Task: estimate the HSE06 result for LiCuHgSnS$_{4}$ (space group I$\bar{4}$).
Answer: calculated band-gap energy 1.48 eV

Task: estimate the PBEsol result for Nb$_{3}$CON (space group Imm2).
Answer: calculated band-gap energy 0.00 eV

Q: What does PBEsol give for ScSbFe$_{2}$O$_{6}$ (space group R3) (lattice fixed to that of ScSbNi$_{2}$O$_{6}$)?
A: The calculated band-gap energy is 0.00 eV.

Q: What does HSE06 give for Li$_{2}$MgH$_{4}$ (space group I4/mmm)?
A: The calculated band-gap energy is 3.32 eV.

Task: estimate the PBEsol+DMFT result for ordered Mo$_{0.25}$W$_{0.75}$ (space group P2/m).
Answer: calculated band-gap energy 0.00 eV

Task: estimate the HSE06 result for InGa$_{2}$AlSbP$_{3}$ (space group Pm).
Answer: calculated band-gap energy 1.08 eV

Task: estimate the optB86b-vdW result for HgGeS (space group P3m1).
Answer: calculated band-gap energy 0.41 eV

Q: What does LDA give for Sr3AsBr3 (space group Pm-3m)?
A: The calculated band-gap energy is 1.18 eV.

Q: What does r2SCANh give for NaBC (space group P6$_{3}$/mmc) (+3% biaxial strain in (0001), no Poisson relaxation)?
A: The calculated band-gap energy is 2.02 eV.

Task: estimate the HSE06+D3(BJ) result for Pd$_{5}$SnSe$_{2}$ (space group I4/mmm) (+3% (001) biaxial strain).
Answer: calculated band-gap energy 0.00 eV

Q: What does HSE06 give for CsNa$_{2}$InCl$_{6}$ (space group R3)?
A: The calculated band-gap energy is 5.05 eV.

Q: What does HSE06 give for RhIn$_{2}$ (space group Fm$\bar{3}$m) (lattice fixed to that of AuIn$_{2}$)?
A: The calculated band-gap energy is 0.00 eV.

Task: estimate the HSE06 result for CuSi$_{2}$P$_{3}$ (space group Imm2) (-1% (100) biaxial strain).
Answer: calculated band-gap energy 0.23 eV

Task: estimate the HSE06 result for Mg$_{2}$C (space group Fm$\bar{3}$m) (+0.75% (110) biaxial strain).
Answer: calculated band-gap energy 1.36 eV

Q: What does HSEsol give for Hg$_{2}$Ge$_{2}$P$_{3}$Bi (space group C2)?
A: The calculated band-gap energy is 0.19 eV.

Q: What does BLYP+U give for CaZnSiTe$_{4}$ (space group I$\bar{4}$)?
A: The calculated band-gap energy is 1.51 eV.

Task: estimate the N12-SX result for BeHg$_{2}$Zn$_{2}$Se$_{5}$ (space group I$\bar{4}$m2) (uniaxial strain ε = -1.2% along [100]).
Answer: calculated band-gap energy 1.34 eV

Q: What does r2SCAN0 give for Rb$_{2}$K$_{2}$BeAsP (space group R3m) (ε = -3% along [11$\bar{2}$0], all other strain components zero)?
A: The calculated band-gap energy is 2.39 eV.

Task: estimate the PBEsol+D3(BJ) result for Hg$_{3}$S$_{2}$Te (space group P6$_{3}$mc).
Answer: calculated band-gap energy 0.00 eV

Q: What does PBEsol+DMFT give for hcp Co (space group P6$_{3}$/mmc)?
A: The calculated band-gap energy is 0.00 eV.
As measured, Co (P63/mmc) has a band gap of 0 eV (a metal, no gap).

Q: What does HISS+SOC give for GeSb$_{2}$Se$_{4}$ (space group R$\bar{3}$m) (at 0.5 GPa)?
A: The calculated band-gap energy is 0.37 eV.

Q: What does HSE06 give for BeCdSnSiP$_{4}$ (space group I$\bar{4}$)?
A: The calculated band-gap energy is 1.52 eV.

Q: What does B3PW91 give for CuInSSe (space group I2$_{1}$2$_{1}$2$_{1}$) (uniaxial strain ε = -1.5% along [001])?
A: The calculated band-gap energy is 1.28 eV.
As measured, unstrained CuInSSe (alloy, I-42d) has a band gap of 1.2 eV.

Task: estimate the r2SCAN+rVV10 result for BaPdO$_{3}$ (space group P6$_{3}$/mmc).
Answer: calculated band-gap energy 1.76 eV